First-principles data

LiYNCl (11-20) [R3m], film 7.0 angstroms in thickness by HSE06@PBE → calculated E_gap 2.89 eV
In2GaP3 (010) [Imm2], film 12.1 angstroms in thickness by HSE06@PBE → ionization potential 5.46 eV
GeSiO4 [C2221] by HSE06@PBE → calculated direct band gap 6.095 eV
TiSiC2 (11-20) [R3m], film 4.8 angstroms in thickness by HSE03 → ionization potential 4.42 eV
TiSnS4 [P-3m1], Sb substituting for Ti, 1 in 4 by PBEsol0 (remark: doubtful) → net spin magnetisation per cell 0.500 Bohr magnetons, maximum local spin moment 0.074 Bohr magnetons
AlN [F-43m], (110) surface, 9.3 Å film by RPBE (remark: doubtful: it includes the strain energy of another functional's geometry) → surface energy per unit area 2.12 J/m²
Mg4GeSiO8 [P3m1], O_i^{×} defect, 28-site supercell by DFT (PBE) → calculated width of the largest electronic gap close to EF 3.083 eV, calculated HOMO-LUMO gap 3.083 eV
InCu3O2 (0001) [R-3m], film 13.0 angstroms in thickness by DFT (r2SCAN) → surface energy per unit area 0.13 J/m²
Zn2SnSiN4 [Pc] by HSE06@PBE → calculated E_gap 2.91 eV
ZrWC [P3m1], Hf_Zr defect, 1 in every 9 substituted by DFT (PBE) → unit-cell parameter a 3.140 angstrom, unit cell dimension c 5.069 angstrom, mean distance between the dopant and its 3 nearest neighbours 2.274 angstrom, volumetric strain based on volume per atom -0.241 %
Ga2TeSe [R3m], sheet, 1 layer by PBEsol+D3(BJ)+SOC → calculated E_gap 0.90 eV [expt.: GaTe0.5Se0.5 (alloy, monoclinic, C2/m): band gap 1.8 eV (nanostructure, photoluminescence)]
LaCu2In, (110)-oriented film, about 7 Å thick, with scandium in place of the outermost indium by DFT (r2SCAN) → work function 2.91 eV
WNbS2Se2 [P-6m2], V_Se^{×} defect, 24-atom host supercell, chemical potentials taken from the elemental phases by PBE+D3(BJ) → energy of formation 2.39 eV
LaCu2 (11-20) [P6/mmm], film 4.3 angstroms in thickness by DFT (PBEsol) → work function 3.65 eV
In2AlPAs2 (010) [Cm], film 8.2 angstroms in thickness by DFT-LDA → mean nearest-neighbour distance 2.431 angstrom, separation of the film's two opposite outermost atomic planes 6.825 angstrom, minimum nearest-neighbour distance 2.312 angstrom
KNO3 phase IV (010), film 7.9 angstroms in thickness by hybrid DFT (HSE06) → calculated direct band gap 4.481 eV
In2NP [R3m] by DFT (PBEsol) → DOS near EF (about ±0.2 eV) 0.125 states/eV per atom
seifertite (SiO2) by MACE-MPA-0 (machine-learned potential) → formation energy -2.72 eV atom⁻¹ [expt.: SiO2 (phase not stated): formation enthalpy -3.147 eV/atom (298 K, crystalline)]
pyrite-type PdSe2, Au_Pd defect, 1 in every 8 substituted by MACE-MPA-0 (machine-learned potential) → substitution energy 0.91 eV
InS, I_S defect in a sheet, 1 in every 18 substituted by DFT (PBEsol) (remark: doubtful) → net spin magnetisation per cell 0.500 Bohr magnetons, maximum local spin moment 0.015 Bohr magnetons
HfTiO4 [Pmc21], (110) surface, 3.6 Å film by LDA+U (remark: doubtful: it includes the strain energy of another functional's geometry) → surface energy per unit area 0.65 J/m²
YSc2N3 [P-3m1] by DFT-LDA → DOS near EF (about ±0.4 eV) 0.042 states/eV per atom
W2MoSi6 [C222], (001) surface, 13.2 Å film by DFT (PBE) → work function 4.40 eV
Ga (001) [Cmce], film 11.6 angstroms in thickness by DFT (PBE) → surface energy per unit area 0.55 J/m² [expt.: Ga (Cmce): mean surface energy 0.77 J/m² (293 K)]